First-principles data

At the MS2 level, AlNbO4 (space group P-4m2) shows a calculated band gap of 2.43 eV.

At the PET-OMAD-S (machine-learned potential) level, In3B2N5 (space group #160) shows a volume of 11.6 Å³ per atom.

According to PET-OMAD-S (machine-learned potential), TiAl3C3 (space group #194) has a formation energy of -0.29 eV per atom.

At the DFT (PBEsol) level, a 2D slab of H2CdO2 (biaxial in-plane strain ε = +2%) shows a lowest optical phonon at the zone centre (negative if imaginary) of 212.4 cm⁻¹.

According to DFT (PBE), YSc2InN4 (space group #160) (biaxially strained by +1.5% in the (0001) plane) has a volume of 13.0 Å³ per atom.

At the PBE+D3(BJ) level, WSeS (space group #164) shows a volume of 18.6 Å³ per atom.

According to DFT (PBEsol), MnFeNi6 (space group #123) (5 GPa) has a lattice constant a of 3.470 Å, a lattice constant c of 13.92 Å, a density of 9.171 g/cm³, a mean distance to the nearest neighbour of 2.444 Å, a shortest distance from Fe to its first shell of neighbours of 2.433 Å and a longest distance from Fe to its first shell of neighbours of 2.455 Å.

At the rev-vdW-DF2 level, ordered ReS1.25Se0.25Te0.5 (space group #156) shows a density of 8.764 g/cm³, a mean distance to the nearest neighbour of 2.466 Å, a lattice constant a of 3.255 Å, a lattice constant c of 25.59 Å and a mean distance from the Re site to its 6 nearest neighbours of 2.511 Å.

At the DFT-LDA level, S (space group #154) (remark: doubtful: it relaxed to a cell whose proportions differ from the given one's by over 8%) shows a shear modulus (Hill average) of 13.74 GPa, a Young's modulus (Hill average) of 34.95 GPa, an elastic constant C11 of 24.18 GPa, an elastic constant C12 of 10.17 GPa and an elastic constant C13 of 25.00 GPa. As measured, S (Fddd) has a Young's modulus of 19.5 GPa. As measured, S (orthorhombic, Fddd) has a shear modulus of 5.3 GPa (single crystal, 298 K, isotropic aggregate value).

According to MACE-MPA-0 (machine-learned potential), Sr2RuPbO6 (space group #87) (remark: without LO-TO splitting) has a highest zone-center phonon frequency of 470 cm⁻¹.

At the r2SCAN meta-GGA level, Ga4NPAs2 (space group R3m) (on the lattice of Al4NPAs2) shows a density of states within about 0.2 eV of the Fermi level of 0.058 states/eV per atom.

According to PBE+D3, SbI3Cl8 (space group #2) (uniaxially strained by +1% along [100]) has an energy relative to the unstrained cell of 0.064 meV/atom and a uniaxial stress, positive in tension of 0.084 GPa.

At the BLYP level, ordered PbZr0.5Ti0.5O3 (space group #87) (remark: without LO-TO splitting) shows a highest zone-center phonon frequency of 737 cm⁻¹.

At the DFT-LDA level, ordered InAs0.5Sb0.5 (space group #156) shows a calculated band gap of 0.00 eV. Experimentally, InAs0.5Sb0.5 (alloy, zinc blende, F-43m) has a band gap of 0.11 eV (film, 5 K, magneto-infrared transmission).

At the DFT-LDA level, SrBiO2Cl (space group Cmcm) shows a bulk modulus of 53 GPa.

At the PBE+U level, Li3MnO3 (space group P42/mnm) shows a net magnetic moment of 0.00 μB per atom.